Computed values

formula; symmetry; expt.; method; heat of formation [eV/atom]
Ti18Al5Sn7N9; Cm; -; GGA-PBEsol; -1.14
Ti2Mo4ZnSnC4; P-6m2; -; r²SCAN; -0.36
Pb3ZnNb2O9; Cm; -; r²SCAN; -2.12
BaLa3Ga4; Pmmn; -; r²SCAN+rVV10; -0.62
Ra2InPaO6; P4/mmm; -; r²SCAN; -3.07
nitronium nitrate (N2O5); -; formation enthalpy -43.1 kJ/mol (at 298 K); r²SCAN+rVV10; -0.18
Ti3Ru4Ge; Im-3m; -; r²SCAN; -0.79
KZr2Se4; Cmcm; -; r²SCAN+rVV10; -1.55
Sn2O3; Pca2_1; -; r²SCAN+rVV10; -1.72
Pd3Pb3Bi4; Fmmm; -; r²SCAN+rVV10; -0.17
LiLa3GeS7; P6_3; -; r²SCAN+rVV10; -1.96
Sr3Cu2In3; C2/m; -; r²SCAN; -0.38
SnGe2S5; R3m; -; r²SCAN+rVV10; -0.39
Lu2AgO3(OH); P2_1/m; -; r²SCAN; -2.60
ZrAl2; Fd-3m; ZrAl2 (P63/mmc): formation enthalpy -169 kJ/mol, or -0.584 eV per atom (give or take 0.023, at 298 K, by solution calorimetry); r²SCAN; -0.60
FeIrAl2; I4/mmm; -; r²SCAN; -0.67